Calculated properties

Zr3CN (No. 148) / DFT (PBEsol) (remark: without LO-TO splitting) / top zone-centre optical mode: 574 1/cm
HfTi3Ge4Si4 (No. 5) / PET-OMat-S (machine-learned potential) (remark: without LO-TO splitting) / top zone-centre optical mode: 363 1/cm
FePdB2 (No. 119) / PET-OMat-S (machine-learned potential) (remark: without LO-TO splitting) / top zone-centre optical mode: 688 1/cm
SiGe (No. 51), +3% biaxial strain in the (010) plane, other dimensions held / DFT (PBEsol) (remark: without LO-TO splitting) / top zone-centre optical mode: 435 1/cm [experiment: Si0.5Ge0.5 (diamond-type random alloy, Fd-3m): highest zone-centre phonon = 490 cm⁻¹ (film, 300 K, Raman scattering)]